How well do first-principles methods describe PuGa6 (P4/nbm)?

Formation energy: calculated: r2SCAN -0.287 eV/atom | lab: -238.1 kJ/mol, or -0.3525 eV/atom (formation enthalpy, solution calorimetry)